Simulation summary

CaCu₂O₄ in Ccce
functional: GGA-PBEsol
shear modulus μ: 23 GPa
tensile modulus: 62 GPa

CsBC₇ in P6₃/mmc
functional: GGA-PBEsol
shear modulus μ: 58 GPa
tensile modulus: 146 GPa

LaCu₂AlS₄ in P3₁21
functional: r²SCAN+rVV10
shear modulus μ: 35 GPa
tensile modulus: 92 GPa

NaTiVO₄ in Pnma
functional: r²SCAN
shear modulus μ: 79 GPa
tensile modulus: 201 GPa

Mg₃In₂₈CrN₃₂ in P3m1
functional: r²SCAN
shear modulus μ: 55 GPa
tensile modulus: 145 GPa

Co5Au2Ga2 in I4/mmm
functional: r²SCAN
shear modulus μ: 54 GPa
tensile modulus: 146 GPa

AgHf₈C₄Br₈ in P-3m1
functional: GGA-PBEsol
shear modulus μ: 26 GPa
tensile modulus: 65 GPa

half-Heusler magnesium silver antimonide
functional: r²SCAN+rVV10
shear modulus μ: 22 GPa
tensile modulus: 59 GPa
lab value: MgAgSb (I-4c2): Young's modulus 55 GPa (polycrystal, nanostructure, indentation)

Cd6ZnSb2Te4 in C2/c
functional: r²SCAN+rVV10
shear modulus μ: 16 GPa
tensile modulus: 42 GPa

AlIr2O6 in Pbcn
functional: r²SCAN
shear modulus μ: 106 GPa
tensile modulus: 277 GPa

Ti3Al7 in C2/m
functional: GGA-PBEsol
shear modulus μ: 80 GPa
tensile modulus: 194 GPa

Cs₂MgP₂S₆ in P2₁/c
functional: r²SCAN+rVV10
shear modulus μ: 10 GPa
tensile modulus: 26 GPa

SrLa₃Cu₂N₄ in Amm2
functional: r²SCAN
shear modulus μ: 55 GPa
tensile modulus: 140 GPa

GaGeSe in R-3m
functional: r²SCAN
shear modulus μ: 18 GPa
tensile modulus: 45 GPa

Ti3O in Pmma
functional: r²SCAN
shear modulus μ: 100 GPa
tensile modulus: 246 GPa

KBaTaNb₄O₉ in P4mm
functional: r²SCAN
shear modulus μ: 116 GPa
tensile modulus: 291 GPa